[GW (G₀W₀@PBE)] In2AlPAs2 in Imm2, +4.5% shear strain between [010] and [001]: calculated band gap = 1.14 eV
[HSE06] In8P3As5 in Pm, Pm order with 50% unlike pairs: calculated band gap = 0.75 eV
[LDA] InAl4Sb5 in R3m, at 1 GPa (remark: doubtful: the result may owe much to the strain of another method's geometry): calculated band gap = 0.72 eV
[LDA] cesium lead bromide in No. 38: calculated band gap = 1.73 eV
[PBEsol] W₃Nb₂ in No. 12: calculated band gap = 0.00 eV
[PBE0] Sc₂Ge₂Se₅ in No. 164: calculated band gap = 1.86 eV
[r2SCAN+rVV10] Ti2SiGeN4O2 in P1, -0.5% biaxial strain in the (001) plane: calculated band gap = 2.84 eV
[r2SCANh] beta′-molybdenum trioxide in No. 14: calculated band gap = 2.70 eV [experimental value: MoO3 (Pnma): band gap 2.8 eV (powder, diffuse reflectance)]
[GW (G₀W₀@PBE)] SrAl₂TiO₆ in No. 121: calculated band gap = 2.86 eV
[HSE03] MoSSe in No. 187: calculated band gap = 0.94 eV [experimental value: MoSSe (P3m1): band gap 1.96 eV (film, 1 layer, 13 K, scanning tunnelling spectroscopy)]
[HSE06] lead iron tantalate in No. 225, spins ferromagnetic: calculated band gap = 3.12 eV
[optB88-vdW] SnPtS4 in C2/m, at 1 GPa: calculated band gap = 0.47 eV